DFT results

Task: estimate the HSE06 result for BaMg₂O₃ (Immm).
Answer: calculated Eg 4.66 eV

Q: What does LDA (VWN) give for MgZrNi₂ (Fm3̄m)?
A: The calculated Eg is 0.00 eV.

Q: What does HSE06 give for CaO2 (Cmcm)?
A: The calculated Eg is 4.51 eV.

Q: What does HISS give for Pb3Hg2SSe4 (R3m) (on the lattice of Cd3Hg2SSe4)?
A: The calculated Eg is 0.52 eV.

Q: What does PBE0 give for La3NOS2 (C2/m)?
A: The calculated Eg is 3.64 eV.

Q: What does MN15 give for MgZn3O4 (P-43m) (-4.5% uniaxial strain along [001])?
A: The calculated Eg is 4.73 eV.
Measurements on Mg0.25Zn0.75O (alloy, wurtzite, P63mc) find a band gap of 3.8 eV (film, 300 K, optical absorption).

Q: What does PBEsol give for YScIn₆ (P4/mmm)?
A: The calculated Eg is 0.00 eV.

Task: estimate the r²SCAN+SOC result for Ag₂CuGeS₄ (I4̄) (in the Ag₂CuSiS₄ lattice).
Answer: calculated Eg 0.00 eV